Simulation summary

Crystal	Symmetry	Case	measured	Method	Remark	Result
Nb6MnTl	Pm-3	-	-	PET-OMat-S (machine-learned potential)	without LO-TO splitting	top zone-centre optical mode 272 cm-1
Cr3GaC2	P63/mmc	-	-	DFT-PBEsol	-	second-order elastic constant C13 146.3 GPa; second-order elastic constant C33 368.0 GPa; second-order elastic constant C44 119.2 GPa; largest on-site spin moment 0.663 μB; Poisson's ratio ν_H in the Hill approximation 0.266; longitudinal sound speed in the polycrystalline material 7.169 km/s
Ta2Si	I4/mcm	-	-	DFT-r2SCAN	-	near-Fermi-level density of states (DOS, window half-width ≈ 0.2 eV) 0.508 states/eV per atom
In7Te10	R32	at 6 GPa	-	evGW0@PBEsol	-	calculated E_g 1.37 eV
ordered AlAs0.375Sb0.625	R3m	-	-	OFR2	-	electron effective mass 0.12 m_e
Cd2ZnS3	Cc	-	-	DFT (LDA)	-	calculated E_g 1.11 eV
GaSb2Se	C2/m	P-1 before relaxation	-	DFT-PBEsol	-	atomic volume 28.8 Å³/atom
LaAg2Pb2	I4/mmm	-	-	PET-MAD-S 1.6 (machine-learned potential)	-	atomic volume 26.2 Å³/atom
Rb2FeSe2O6	R-3m	-	-	DFT-PBEsol	without LO-TO splitting	top zone-centre optical mode 748 cm-1
CSe2	P42/mnm	4 GPa, relaxed from the P41212 structure	-	rVV10	-	H − H(P42/mnm) 2.25 meV/atom
ZrTaSe4	P-3m1	-	-	r2SCAN+D3(BJ)	-	formation enthalpy -1.21 eV/atom
RuZn	P4/mmm	in the unit cell of FeZn	-	vdW-DF-cx+SOC	-	calculated E_g 0.00 eV
CaFeOTe	Cmcm	-	-	DFT-HSE06	-	atomic volume 20.8 Å³/atom
ZrVCu2Ga4	P4mm	uniaxial strain ε = +3% along [100]	-	DFT-r2SCAN	-	c lattice constant 8.335 Å; mass per unit volume 7.416 g/cm3; ⟨d_NN⟩ 2.599 Å; shortest bond length from V to its first coordination sphere 2.608 Å; largest V–ligand distance in the first coordination shell 2.825 Å; average transverse strain -0.885 %
Sn2SeTe	P21/m	on the lattice of Ge2SeTe	-	r2SCAN+rVV10	-	near-Fermi-level density of states (DOS, window half-width ≈ 0.2 eV) 0.188 states/eV per atom
Cd3Sn2Se2Te3	C2/m	+1.5% biaxial strain in the (001) plane, other dimensions held	-	WC	-	near-Fermi-level density of states (DOS, window half-width ≈ 0.2 eV) 0.103 states/eV per atom
SrHfGe2O6	F-43m	-	-	MACE-MPA-0 (machine-learned potential)	-	lowest ω_opt(Γ) (< 0 if imaginary) -195.9 cm-1
Sc2Cu4SiGeC2	Amm2	-	-	r2SCAN+rVV10	-	atomic volume 13.2 Å³/atom
BaSrCo4O8	P-3	uniaxial strain ε = +3% along [0001]	-	MACE-MPA-0 (machine-learned potential)	-	atomic volume 15.1 Å³/atom
HfS2	Fd-3m	-	HfS2 (CdI2-type layered hexagonal, P-3m1): band gap = 2.01 eV (single crystal, 300 K, optical absorption)	HSEsol	-	calculated E_g 1.22 eV
ordered ZrSe1.2Te0.8	P-3m1	-	-	EV93	-	calculated E_g 0.00 eV
SrCaZnS3	Cmcm	-	-	DFT-HSE06	-	calculated minimum vertical band gap 3.619 eV
MnCo4Al2Cd	Pmmm	on the lattice of MnCo4Al2In	-	DFT-PBEsol	-	net spin moment 0.52 μB per atom
HfFe2Al	Fm-3m	-	-	PBEsol+SOC	-	net spin moment 0.22 μB per atom
FeCo3Zn4	P4/mmm	(001) biaxial strain, ε = -1.5%	-	SevenNet-0 (machine-learned potential)	-	atomic volume 12.1 Å³/atom
Ti3S3Se2Te	P3m1	-	-	MS1	-	near-Fermi-level density of states (DOS, window half-width ≈ 0.2 eV) 0.284 states/eV per atom
HfV2TiN2	Pm	-	-	DFT-PBEsol	doubtful: the cell's symmetry or starting geometry may have kept it from a lower structure	atomic volume 11.9 Å³/atom
Co5Si	P-62m	-	-	MVS	-	near-Fermi-level density of states (DOS, window half-width ≈ 0.2 eV) 0.958 states/eV per atom; electron spin polarization in an energy window around E_F -72.30 %; largest on-site spin moment 1.713 μB
NbMoIr6	P-6m2	uniaxial strain ε = +0.8% along [1-100]	-	PET-MAD-S 1.6 (machine-learned potential)	-	strain energy 1.181 meV/atom; stress along the uniaxial loading direction (positive for tension) 3.361 GPa
Co3Ni2Cu	P3m1	-	-	DFT-r2SCAN	-	net spin moment 1.11 μB per atom
Rh5Cu2	Immm	uniaxial strain ε = +1.2% along [001]	-	DFT-r2SCAN	-	strain energy 1.455 meV/atom; stress along the uniaxial loading direction (positive for tension) 3.050 GPa
Pb2YSbO6	Fm-3m	-	-	MACE-MPA-0 (machine-learned potential)	-	formation enthalpy -1.99 eV/atom